DFT results

Formula  Symmetry  System  Functional  Result  measured
Zr2SrBaO6  P4/mmm  (001)-plane biaxial strain: +3%  DFT (PBEsol)  cell volume per atom 15.1 A^3/atom  -
MnAsTe3  C2/m  lattice parameters set to MnPTe3 values  r2SCAN+rVV10  net magnetization 0.00 μB per atom  -
InAu2  P6_3/mmc  -  DFT (PBE)  E_form -0.10 eV/atom  -
defect chalcopyrite mercury selenogallate  I-4  -  HSE06@PBE  calculated bandgap energy 1.78 eV  band gap = 1.95 eV
ZnCd2MgS4  I-4  -  DFT (PBE)  bulk modulus K 58 GPa  -
GaInNAs  P3m1  -1.2% axial strain in the [0001] direction  DFT (PBEsol)  lattice parameter a 3.762 Å; lattice parameter c 6.113 Å; crystallographic density Dx 6.060 g cm⁻³; average nearest-neighbor distance ⟨dNN⟩ 2.127 Å; shortest bond length from N to its first coordination sphere 1.940 Å; maximum first-shell bond length around nitrogen 1.940 Å  -
NaBr2F  P4/mmm  at 1 GPa  PET-MAD-S 1.6+D3(BJ) (machine-learned potential)  cell volume per atom 22.4 A^3/atom  -
Ni2Sc2N3Cl3  P-6m2  -  DFT (PBE)  net magnetization 0.24 μB per atom  -